Formula & Symmetry & Case & Functional & Remark & Result & measured \\
\hline
Li$_{2}$AcAlS$_{4}$ & I$\bar{4}$2m & - & DFT-r2SCAN & - & calculated least direct gap 3.40 eV & - \\
ordered Na$_{0.5}$Li$_{0.5}$C$_{6}$ & Immm & - & isotropic Eliashberg theory in PBEsol & - & superconducting temperature by isotropic Eliashberg theory 0.7 K & - \\
TlBaLaSc2Se2S4 & Cc & temperature: 300 & Boltzmann equation in the hybrid HSE06 & - & mean lattice thermal conductivity at 300 K by the Boltzmann equation in HSE06 0.57 W/(m K); lattice thermal conductivity in its worst direction at 300 K by the Boltzmann equation in HSE06 0.43 W/(m K); ratio of the best direction's lattice thermal conductivity to the worst's at 300 K by the Boltzmann equation in HSE06 1.80; mean width of the phonons, as a share of their frequency, in HSE06 at 300 K 5.1 %; share of the lattice thermal conductivity that is tunnelling between modes in HSE06 at 300 K 46 % & - \\
ScGeTe & P4/nmm & - & DFT-r2SCAN & - & density 6.09 g/cm³; energy above competing phases 143 meV/atom; cohesive energy 4.25 eV/atom; states at Fermi level 0.48 per eV per atom & - \\
ZnGaGeN$_{3}$ & C222 & temperature: 300 & DFT-r2SCAN & - & lattice thermal conductivity in its best direction at 300 K by the Boltzmann equation in r2SCAN 79.46 W/(m K); mean lattice thermal conductivity with one isotope of each element at 300 K by the Boltzmann equation in r2SCAN 84.57 W/(m K); share of the heat-carrying phonons' scattering that is by four-phonon collisions at 300 K by the Boltzmann equation in r2SCAN 3.1 %; free path beyond which half of the heat is carried at 300 K by the Boltzmann equation in r2SCAN 380.7 nm; lattice thermal conductivity along a at 300 K by the Boltzmann equation in r2SCAN 79.46 W/(m K); lattice thermal conductivity along b at 300 K by the Boltzmann equation in r2SCAN 72.68 W/(m K) & - \\
wurtzite cadmium(II) sulfide & P6$_{3}$mc & - & DFT-r2SCAN & - & volume 25.4 Å³ per atom & volume 25.12 Å³/atom (diffraction) \\
delafossite CuAlO2 & R-3m & - & Slack's formula on r²SCAN+U's elastic constants & - & lattice thermal conductivity at 300 K by Slack's formula 17.8 W/(m K) & thermal conductivity 3.5 W/(m K) (delafossite, 298 K, bulk material) \\
CrMn$_{4}$SiB$_{2}$ & I4/mcm & - & DFT-r2SCAN & - & density 6.48 g/cm³; energy above competing phases 30 meV/atom; cohesive energy 4.52 eV/atom; states at Fermi level 0.53 per eV per atom & - \\
MnCoGa$_{2}$ & P2$_{1}$/c & - & DFT-r2SCAN & - & density 7.56 g/cm³; cohesive energy 3.61 eV/atom; states at Fermi level 0.35 per eV per atom & - \\
Ni5Si3 & Amm2 & (100) surface, no spin & DFT-r2SCAN & - & surface energy 1.53 J/m² & - \\
Li$_{2}$PbMg$_{3}$O$_{6}$ & C2/m & - & DFT-r2SCAN & - & density 5.46 g/cm³; energy above competing phases 8 meV/atom; cohesive energy 4.61 eV/atom & - \\
GaHf5N8 & F-43m & - & DFT-PBEsol & - & density 10.02 g/cm³; energy above competing phases 177 meV/atom; states at Fermi level 0.65 per eV per atom & - \\
NaGa$_{3}$N$_{3}$H(11$\bar{2}$0) slab & P3m1 & - & DFT-r2SCAN & - & surface energy 1.59 J/m² & - \\
vaterite-type ytterbium orthoborate & C2/c & - & DFT-r2SCAN & the magnetic order is undecided & largest atomic moment 0.92 μB; magnetisation 0.22 T; lead of parallel spins over the best other order 0.0 meV per magnetic atom & - \\
NdBiHf$_{2}$O$_{7}$ & Cc & - & DFT-r2SCAN & - & bulk modulus 111 GPa & - \\
Sr$_{3}$Ta$_{2}$O$_{8}$ & C2/c & - & DFT-r2SCAN & - & lattice thermal conductivity in its best direction at 300 K by the Boltzmann equation in r2SCAN 4.45 W/(m K) & - \\